formula & symmetry & system & theory & remark & result & measured \\
\hline
silver copper tantalum oxide AgCuTa$_{2}$O$_{6}$ & R32, no. 155 & - & optB86b-vdW & - & theoretical minimum vertical band gap 0.827 eV & - \\
Zn$_{2}$PI & P3m1, no. 156 & - & PBE+D3(BJ) & - & B$_{0}$ 35 GPa & - \\
TlMnF3 & Pm-3m & +1.5% uniaxial strain along [001] & LDA & - & magnetic moment 0.00 μB/atom & - \\
FeSb & Cmcm & +1% biaxial strain in the (001) plane & RPBE & - & magnetic moment 0.00 μB/atom & - \\
TiRh3 & Pm-3m & - & PBE & - & electronic density of states near the Fermi level (within about 0.2 eV) 0.861 states/eV per atom; mean carrier speed at the Fermi energy 4.245 10⁵ m/s & - \\
Mg4ZrTiO8 & C2/m & +4.5% uniaxial strain along [001] & MACE-MPA-0+D3(BJ) (machine-learned potential) & - & strain energy 15.82 meV atom⁻¹; σ$_{uniaxial}$ (tensile > 0) 9.705 GPa & - \\
Cs$_{3}$BrI$_{2}$ & C2/m, no. 12 & - & PBE0@PBE & - & theoretical minimum vertical band gap 5.789 eV & - \\
SnGe$_{2}$SiO$_{8}$ & C2, no. 5 & - & PBE & - & theoretical energy gap 2.84 eV & - \\
Ti4AlN3 & P63/mmc & +2% biaxial strain in the (0001) plane & WC & - & volume 11.5 Å3/atom & unstrained Ti4AlN3 (P63/mmc): volume 11.33 Å³/atom (diffraction) \\
rutile (titania) & - & under biaxial strain of -3% in the (100) plane & GFN1-xTB (tight binding) & - & volume 9.0 Å3/atom & unstrained TiO2 (P42/mnm): volume 10.41 Å³/atom (diffraction) \\
MoHfCN & P3m1, no. 156 & - & PBEsol & - & lowest zone-center optical phonon frequency (negative if imaginary) 144.5 cm^-1 & - \\
bismuth scandium oxide & R3m, no. 160 & - & PBEsol & - & electron effective mass 0.44 m₀ & - \\
intermetallic PdPt$_{2}$ & P$\bar{3}$m1, no. 164 & same cell size and shape as PdNi$_{2}$ & PBE & - & electronic density of states near the Fermi level (within about 0.2 eV) 1.228 states/eV per atom; mean carrier speed at the Fermi energy 4.830 10⁵ m/s & - \\
Ti$_{2}$Nb$_{2}$Se$_{5}$Te$_{3}$ & Pm, no. 6 & - & PBE+D3(BJ) & - & theoretical energy gap 0.00 eV & - \\
1T-titanium(IV) selenide & - & - & r2SCAN & - & electronic density of states near the Fermi level (within about 0.2 eV) 0.244 states/eV per atom; mean carrier speed at the Fermi energy 3.917 10⁵ m/s & - \\
AsSbSeTe$_{2}$ & - & 2D sheet & HSE06 & - & theoretical energy gap 0.77 eV & - \\
Cs$_{4}$As$_{3}$Cl$_{3}$ & Cm, no. 8 & - & PBEsol & - & volume 40.3 Å3/atom & - \\
h-boron nitride & P6$_{3}$/mmc, no. 194 & +1.5% uniaxial deformation along [0001] & GW (G₀W₀@PBE) & - & theoretical minimum vertical band gap 5.234 eV & BN (hexagonal (h-BN), P63/mmc): smallest direct gap 6.4 eV (film, 300 K, photocurrent spectroscopy) \\
zirconium hafnium oxide ZrHfO$_{4}$ & P2/c, no. 13 & - & HSE06 & - & theoretical minimum vertical band gap 5.821 eV & - \\
yttrium vanadium oxide YVO$_{3}$ & Pnma, no. 62 & initialized in the P21/c phase & PBE & - & theoretical energy gap 0.00 eV & band gap 1.5 eV (orthorhombic perovskite, G-type spin and C-type orbital order, single crystal, 10 K, reflectivity with Kramers-Kronig analysis) \\
alpha-lithium iodate & - & under biaxial strain of +2% in the (0001) plane & GLLB-SC & - & theoretical energy gap 6.22 eV & unstrained LiIO3 (P63): band gap 4.37 eV (room-temperature experimental gap) \\
rutile GeO2 & P42/mnm & - & PET-OMAD-S+D3(BJ) (machine-learned potential) & - & G$_{Hill}$ 127.4 GPa; E$_{Hill}$ 323.7 GPa; elastic tensor component C$_{11}$ 285.2 GPa; elastic tensor component C$_{12}$ 198.9 GPa; elastic tensor component C$_{13}$ 166.4 GPa; elastic tensor component C$_{33}$ 540.3 GPa & shear modulus 150.8 GPa (rutile structure, 298 K, isotropic average), Young's modulus 378 GPa (tetragonal, isotropic average), C11 337.2 GPa (rutile structure, 298 K), C12 188.2 GPa (rutile structure, 298 K), C13 187.4 GPa (rutile structure, 298 K), C33 599.4 GPa (single crystal, ultrasonics) \\
WSb & P63/mmc & - & RPBE & doubtful & electronic density of states near the Fermi level (within about 0.2 eV) 0.507 states/eV per atom; mean carrier speed at the Fermi energy 3.580 10⁵ m/s & - \\
mullite-type Al$_{4}$Bi$_{2}$O$_{9}$ & - & - & PBEsol & - & maximum distance from Al to its first-shell neighbors 1.941 Å & - \\
zinc silicon nitride & R3m, no. 160 & pressure: 15 GPa & PBE+D3(BJ) & - & m$_{h}$* (harmonic average over directions) 0.693 m₀ & - \\
intermetallic RuCoNi$_{2}$Al$_{5}$ & Pmm2, no. 25 & - & r2SCAN & - & magnetic moment 0.34 μB/atom & - \\
Hf$_{3}$S$_{4}$Se$_{2}$ & - & 2D sheet, uniaxial strain of +1% in the sheet plane, transverse to the shortest primitive vector & PBE & - & E$_{vac}$ − E$_{VBM}$ 5.95 eV & - \\
InB$_{2}$N$_{2}$P & Cm, no. 8 & - & rVV10 & - & electron effective mass 0.38 m₀ & - \\
tin tungsten oxide SnWO$_{5}$ & I4mm, no. 107 & - & PBEsol & - & density ρ 4.898 g/cm3; average nearest-neighbour interatomic distance 1.853 Å; unit-cell parameter a 5.285 Å; c-axis length 9.285 Å; average nearest-neighbor distance at the 5-coordinate Sn site 1.984 Å & - \\
AlB$_{3}$P$_{4}$ & Imm2, no. 44 & - & HSE06+D3(BJ)-ATM & - & theoretical energy gap 1.06 eV & - \\
scandium gallium aluminum nitride ScGaAlN$_{3}$ & I4mm, no. 107 & +1.5% uniaxial deformation along [110] & PBE & - & volume 10.1 Å3/atom & - \\
indium(III) phosphide & I4/mcm, no. 140 & - & MACE-MPA-0 (machine-learned potential) & - & formation energy from the elements 0.26 eV/atom & InP (F-43m): formation enthalpy -88.7 kJ/mol (298 K) \\